PtTaVS6, ultrathin sheet / HSE06 / maximum site-projected spin moment: 1.801 Bohr magnetons
Pb2ZrSnO6 (Pmm2), +1.5% uniaxial strain along [100] / r2SCAN / strain energy: 1.938 meV/atom / σ (uniaxial, tension positive): 3.078 GPa
rock-salt yttrium monoselenide (Fm-3m), biaxial ε_∥ = -2.4%, (001) plane / MACE-MPA-0 (machine-learned potential) / atomic volume: 23.1 Å3/atom; vs experiment: unstrained YSe (Fm-3m): volume 23.76 Å³/atom (diffraction)
Ba3TiO5 (I4/mcm), +1% biaxial strain in the (110) plane / PBE / cell parameter a: 7.429 Å / c-axis length: 12.10 Å / density ρ: 5.370 g cm⁻³ / mean NN distance: 2.249 Å / minimum first-shell coordination distance d_min of O: 1.828 Å / longest center-to-vertex distance in the O coordination polyhedron: 3.025 Å